First-principles data

trigonal BaSi2 (P-3m1), -1.5% biaxial strain in the (0001) plane by revPBE => volume 25.8 Å³ per atom [observed: unstrained BaSi2 (P-3m1): volume = 25.20 Å³/atom (diffraction)]
titanium rhenium sulfide (Ti3ReS8) (P-6m2), external pressure of 0.5 GPa by vdW-DF => volume 20.5 Å³ per atom
HfZr5N6 (C2/m), +1.5% biaxial strain in the (010) plane by DFT-r2SCAN => volume 12.2 Å³ per atom
GeBi<sub>2</sub>Te<sub>4</sub> (R-3m), (0001) in-plane biaxial strain of -1% by DFT (LDA) => volume 30.7 Å³ per atom [observed: unstrained GeBi2Te4 (R-3m): volume = 29.61 Å³/atom (diffraction)]
ordered Mo<sub>0.5</sub>W<sub>0.5</sub>N (Pmm2) by DFT-r2SCAN => volume 10.1 Å³ per atom
MoN (P6<sub>3</sub>/mmc), (0001) in-plane biaxial strain of -0.8% by DFT-PBE => volume 10.0 Å³ per atom [observed: unstrained MoN (P63mc): volume = 10.01 Å³/atom (diffraction)]
HfCoSi<sub>2</sub> (Pmma) by DFT-PBE => volume 15.0 Å³ per atom
In2SeS (P-6m2) by PBE+D3(BJ) => volume 27.8 Å³ per atom
ordered RuGe<sub>0.25</sub>Si<sub>0.75</sub> (R3), uniaxial [0001] strain of -0.75% by DFT-PBE => volume 13.6 Å³ per atom
WS<sub>2</sub> (Pa-3), under 0.5 GPa by GFN1-xTB (tight binding) => volume 17.8 Å³ per atom [observed: WS2 (R3m) at ambient pressure: volume = 17.74 Å³/atom (diffraction)]
PdIr<sub>2</sub>GeSi<sub>2</sub> (P4mm), under 4 GPa by DFT-r2SCAN => volume 14.1 Å³ per atom
3C-SiC (F-43m), -2.4% uniaxial strain along [001] by DFT-PBEsol => volume 10.2 Å³ per atom [observed: unstrained SiC (F-43m): volume = 10.35 Å³/atom (diffraction)]